Calculated properties

The (100) face of B<sub>3</sub>NP<sub>2</sub> in Imm2, No. 44 (9.0 Å film) was studied in revPBE, where its calculated E<sub>gap</sub> equals 1.09 eV.

hexagonal InGaO<sub>3</sub> was studied in DFT-HSE06, where its calculated E<sub>gap</sub> equals 3.24 eV. When InGaO3 (β-Ga2O3 type, C2/m) is measured, the band gap is 3.3 eV (approximate).

CuAl<sub>5</sub>O<sub>8</sub> in Pmna, No. 53 was studied in PBE+U, where its calculated E<sub>gap</sub> equals 1.10 eV.

A (110) slab of NaI (about 11 Å thick) was studied in DFT-PBEsol, where its calculated E<sub>gap</sub> equals 3.19 eV.

A 2D form of HfSSe in P3m1, No. 156 (5 layers) was studied in DFT-PBE, where its calculated E<sub>gap</sub> equals 0.57 eV.

The (110) face of orthorhombic tridymite (SiO<sub>2</sub>) in C222<sub>1</sub>, No. 20 (13.0 Å film) was studied in DFT-PBEsol, where its calculated E<sub>gap</sub> equals 1.76 eV. In experiments on bulk SiO2 (phase not stated), the band gap is 9.0 eV (indirect).

Sn<sub>3</sub>Hf<sub>3</sub>S<sub>6</sub>Te<sub>5</sub>Se in P31m, No. 157 was studied in DFT-PBE, where its calculated E<sub>gap</sub> equals 0.00 eV.

The (100) face of SnSi<sub>2</sub> in I4<sub>1</sub>/amd, No. 141 (8.2 Å film, hydrogen-capped) was studied in DFT-PBEsol, where its calculated E<sub>gap</sub> equals 0.64 eV.

A 2D form of 2H-WSSe (1 layer) was studied in DFT-HSE06, where its calculated E<sub>gap</sub> equals 2.20 eV. Experiment gives WSSe (P3m1) an optical gap of 1.84 eV (film, 1 layer, photoluminescence band centre).

Within HSE06@PBE, the (11-20) surface of CdZnTe2 in R3m (4.4 Å film) is found to have a calculated E<sub>gap</sub> of 2.91 eV.

A 2D form of 2H-SnS<sub>2</sub> in P-3m1, No. 164 (2 layers) was studied in HSE06@PBE, where its calculated E<sub>gap</sub> equals 2.31 eV. As measured, SnS2 (P-3m1) has a band gap of 2.27 eV (monolayer).

ordered Si<sub>0.5</sub>Sn<sub>0.25</sub>Ge<sub>0.25</sub> in P-4m2, No. 115 was studied in LDA+SOC, where its calculated E<sub>gap</sub> equals 0.00 eV.

Within DFT-r2SCAN, Cd<sub>4</sub>SeS<sub>2</sub>Te in Pm, No. 6 is found to have a calculated E<sub>gap</sub> of 0.84 eV.

A 2D form of InGaSSe in P3m1, No. 156 (3 layers) was studied in HSE06@PBE, where its calculated E<sub>gap</sub> equals 1.62 eV.

Within PBE+D3, In<sub>3</sub>GaTe<sub>2</sub>Se<sub>2</sub> in Cm, No. 8 is found to have a calculated E<sub>gap</sub> of 0.21 eV.

Hf<sub>2</sub>SnS<sub>6</sub> in C2/m, No. 12 was studied in rSCAN, where its calculated E<sub>gap</sub> equals 1.02 eV.

Within DFT-PBEsol, the (010) surface of SrHfRu4Si4 in C2/m (6.2 Å film) is found to have a calculated E<sub>gap</sub> of 0.00 eV.

The (100) surface of C49 HfSi2 in Cmcm (5.5 Å film) was studied in DFT-r2SCAN, where its calculated E<sub>gap</sub> equals 0.00 eV. When bulk HfSi2 (Cmcm) is measured, the band gap is 0 eV (metallic, no gap).

The (010) surface of MgZn3O4 in Cm (4.9 Å film) was studied in HSE06@PBE, where its calculated E<sub>gap</sub> equals 3.63 eV. Measurements on MgZn3O4 (alloy, P63mc) find a band gap of 3.83 eV (film, optical absorption).

Within HSE06@PBE, the (11-20) face of ferroelectric LiNbO<sub>3</sub> in R3c, No. 161 (5.1 Å film) is found to have a calculated E<sub>gap</sub> of 5.50 eV. Experiment gives bulk LiNbO3 (R3c) an optical gap of 3.72 eV (single crystal, nominally pure, congruent composition (Li-deficient), optical transmission edge).

The (11-20) face of ordered Sn<sub>0.25</sub>Si<sub>0.75</sub>C in P3m1, No. 156 (6.4 Å film) was studied in DFT-PBE, where its calculated E<sub>gap</sub> equals 0.75 eV.

NaLi<sub>3</sub>H<sub>8</sub>N<sub>4</sub> in C2, No. 5 was studied in HSE06@PBE, where its calculated E<sub>gap</sub> equals 4.09 eV.

Within DFT-PBE, the (11-20) surface of PbCdTe2 in R-3m (4.4 Å film) is found to have a calculated E<sub>gap</sub> of 1.10 eV.

Hf<sub>4</sub>Sn<sub>2</sub>SiGeO<sub>16</sub> in P-4m2, No. 115 was studied in DFT-r2SCAN, where its calculated E<sub>gap</sub> equals 3.91 eV.

The (100) face of Zn<sub>3</sub>SSe<sub>2</sub> in Cmc2<sub>1</sub>, No. 36 (5.9 Å film) was studied in revPBE, where its calculated E<sub>gap</sub> equals 3.01 eV.

CsCl-type RbBr in Pm-3m, No. 221 was studied in PBE+D4, where its calculated E<sub>gap</sub> equals 4.19 eV. In experiments on RbBr (rock salt, Fm-3m), the band gap is 7.2 eV (mostly low-temperature values).

The (101) face of Cu<sub>2</sub>Al<sub>3</sub> in I4/mmm, No. 139 (10.9 Å film) was studied in DFT (LDA), where its calculated E<sub>gap</sub> equals 0.00 eV.

The (110) face of cubic InN (3.6 Å film) was studied in revTPSS, where its calculated E<sub>gap</sub> equals 1.21 eV. Measurements on bulk InN (zincblende, F-43m) find a band gap of 0.61 eV (direct).

The (11-20) surface of TiNbC2 in R-3m (4.6 Å film) was studied in DFT (LDA), where its calculated E<sub>gap</sub> equals 0.00 eV.

Within HSE06@PBE, the (10-10) face of wurtzite Si<sub>0.5</sub>Ge<sub>0.5</sub> (16.9 Å film, hydrogen-capped) (remark: doubtful: the k-mesh, or the interpolation on it, may be too coarse) is found to have a calculated E<sub>gap</sub> of 1.25 eV. Experiment gives Si0.5Ge0.5 (alloy, amorphous) an optical gap of 1.45 eV (film, hydrogenated a-Si,Ge:H, about 50 at.% Ge, glow discharge, Tauc plot).

Within HSEsol, the (010) face of monoclinic Cu<sub>2</sub>GeS<sub>3</sub> (16.7 Å film) is found to have a calculated E<sub>gap</sub> of 1.48 eV. Experimentally, bulk Cu2GeS3 (Cc) has a band gap of 1.59 eV (exciton photoluminescence).

The (010) face of RuVO<sub>4</sub> in Cmmm, No. 65 (13.1 Å film) was studied in DFT-r2SCAN, where its calculated E<sub>gap</sub> equals 0.00 eV.